Simulation summary

formula & space group & functional & remark & result & observed \\
\hline
CdNdCsTe3 & Cmcm & hybrid DFT (HSE06) & 4f levels left out & calculated least direct gap 2.22 eV; calculated band gap with spin-orbit coupling 1.90 eV & - \\
Li2BrCl & P4/mmm & hybrid DFT (HSE06) & - & calculated least direct gap 6.86 eV & - \\
TbNiBi & F-43m & hybrid DFT (HSE06) & 4f levels left out & calculated least direct gap 1.22 eV; calculated band gap with spin-orbit coupling 0.27 eV & - \\
Gd2CaTe4 & P2/m & hybrid DFT (HSE06) & - & calculated least direct gap 1.29 eV & - \\
In2Na2SiS6 & Cc & hybrid DFT (HSE06) & - & calculated least direct gap 3.46 eV; calculated band gap with spin-orbit coupling 3.45 eV & band gap = 3.27 eV (monoclinic) \\
Ti2LuNaO6 & Pmc2_1 & hybrid DFT (HSE06) & - & calculated least direct gap 4.60 eV; calculated band gap with spin-orbit coupling 4.57 eV & - \\
ZnSrO2 & Pnma & hybrid DFT (HSE06) & - & calculated least direct gap 3.84 eV & ZnSrO2 (Pnma): band gap = 3.95 eV (nanostructure, optical absorption edge) \\
GdRuO4 & C2/c & hybrid DFT (HSE06) & - & calculated least direct gap 2.27 eV; calculated band gap with spin-orbit coupling 2.18 eV & - \\